Computed values

With r2SCAN, we obtain for BaCaSb [P4/nmm] (remark: without LO-TO splitting) a highest Γ-point phonon frequency of 204 cm-1.
Calculations on Nb3TiS4Se4 [P3m1] (pressure: 6 GPa) with r²SCAN+D3(BJ) (remark: doubtful) yield a net magnetization of 0.20 Bohr magnetons per atom.
Calculations on LiTbS2 [R-3m] with PBEsol yield a largest on-site spin moment of 5.775 μB.
Calculations on NiFeY2Ge4 [Amm2] with HSE06 yield a volume per atom of 17.6 Å3/atom.
Calculations on GaCd2LiTe4 [I-42m] (in the unit cell of LiCd2InTe4) with HSE06 yield an electron effective mass of 0.15 m₀.
With PET-OMat-S (machine-learned potential), we obtain for AuCaSb [P63mc] a heat of formation of -0.82 eV atom⁻¹.
Calculations on FePSe [P21/c] (uniaxial strain ε = -0.75% along [001]) with r2SCAN (remark: doubtful: the gap is so narrow that the bands may be inverted) yield a hole effective mass (harmonic mean over directions) of 1.076 m₀.
With MACE-MPA-0 (machine-learned potential), we obtain for Al2AgCuS2Te2 [P1] (P1-type order, 58% pairs of dissimilar atoms) a heat of formation of -0.53 eV atom⁻¹.
Calculations on open-framework Si (Si24) [Cmcm] (shear strain of +3.38% between the [010] and [100] directions) with HSE06 yield a calculated E_g of 1.03 eV. Measurements on unstrained Si (orthorhombic o-Si24 (CAS zeolite type), Cmcm) find a band gap of 1.3 eV (quasidirect, approximate).
With PET-OMat-S (machine-learned potential), we obtain for Al3Pt3NbTi [Pmm2] a softest optical mode frequency at q = 0 (negative if unstable) of -61.39 cm-1.
With revTPSS, we obtain for B1 HfN (uniaxial strain ε = -1.2% along [111]) a volume per atom of 11.4 Å3/atom. Measurements on unstrained HfN (Fm-3m) find a volume of 11.53 Å³/atom (diffraction).
With vdW-DF-cx, we obtain for CdPb3Se4 [I4/mmm] (remark: doubtful: it includes the strain energy of another functional's geometry) a heat of formation of -0.57 eV atom⁻¹.
Calculations on Al6NP4As [P3m1] (pressure: 2 GPa) with r2SCAN yield a volume per atom of 18.7 Å3/atom.
Calculations on Ti5NbIr6 [Immm] with vdW-DF3-opt1 yield a DOS near E_F (about ±0.4 eV) of 0.621 states/eV per atom.
Calculations on Sr2NiAuAl4 [Amm2] with HSE06 (remark: doubtful: it includes the strain energy of another functional's geometry) yield a heat of formation of -0.49 eV atom⁻¹.
Calculations on BaPt2P [I41/amd] (+4.5% biaxial strain in the (110) plane, other dimensions held) with HSE06 yield a calculated E_g of 0.00 eV.
Calculations on NiGeO3 [R32] (R32 order with 88% unlike pairs) with r²SCAN+rVV10 (remark: not the ground state; doubtful: it includes the strain energy of another functional's geometry) yield a configurational energy relative to the ordered R-3 structure containing 25% unlike pairs of 59.84 meV/atom.
Calculations on Sn2Mn2Y [I4/mmm] with r2SCAN (remark: not the ground state) yield a DOS near E_F (about ±0.2 eV) of 0.379 states/eV per atom, a spin polarization around the Fermi energy of -41.63 % and a largest on-site spin moment of 3.961 μB.
Calculations on GeInSbTe4 [Cm] (in the unit cell of GeBiSbTe4) with r²SCAN+rVV10 yield a DOS near E_F (about ±0.4 eV) of 0.238 states/eV per atom.
Calculations on IrTi7 [Fm-3m] with PET-OMAD-S (machine-learned potential) yield a softest optical mode frequency at q = 0 (negative if unstable) of -73.15 cm-1.
Calculations on Ca2RuAu3O6 [C2/m] with PBEsol (remark: doubtful) yield a heat of formation of -1.37 eV atom⁻¹.
Calculations on AlGdH6 [R-3m] with PBEsol+SOC yield a calculated E_g of 1.35 eV.
Calculations on Ru2CuAl6 [C2/m] (C2/m order) with optB88-vdW (remark: doubtful: it includes the strain energy of another functional's geometry) yield an energy per atom referenced to the Immm atomic arrangement of -1.445 meV/atom.
Calculations on NaGaCl3Br [Cm] (-3.6% uniaxial strain along [010]) with PBEsol yield a volume per atom of 28.7 Å3/atom.
With GAM, we obtain for ZnHg5S4Te2 [P3m1] a Voigt–Reuss–Hill shear modulus of 10.43 GPa, a VRH-averaged elastic modulus E of 28.55 GPa, an elastic constant C11 of 46.54 GPa, an elastic constant C12 of 32.73 GPa, an elastic constant C13 of 24.91 GPa and an elastic constant C33 of 69.89 GPa.
With r²SCAN+rVV10, we obtain for WSbBi [I4/mmm] (+0.8% uniaxial strain along [001]) a volume per atom of 25.8 Å3/atom.
Calculations on LiBaSeF [P4/nmm] with DD-PBE0 yield a calculated lowest direct bandgap of 4.763 eV.
Calculations on Al4Ga2P3Sb3 [P-4m2] ((001) plane strained biaxially by -2.4%) with r2SCAN yield a hole effective mass (harmonic mean over directions) of 0.218 m₀, a strain energy of 10.54 meV/atom and an average in-plane normal stress (+ tensile, − compressive) of -2.923 GPa.
With PET-MAD-S 1.6 (machine-learned potential), we obtain for ZrV2WN2 [P21/m] a volume per atom of 11.9 Å3/atom.
With MVS, we obtain for Sr4SeTe3 [Cmmm] (uniaxial strain ε = +2.4% along [100]) (remark: doubtful) an electron effective mass of 0.37 m₀.
Calculations on CuCo2Hf4 [R-3m] with GAM yield a heat of formation of 0.11 eV atom⁻¹.
With PET-OMat-S+D3(BJ) (machine-learned potential), we obtain for LiCd2GaSe3S [Cm] (Cm order with 50% unlike pairs) a configurational energy relative to the ordered Cm structure containing 67% unlike pairs of 19.82 meV/atom.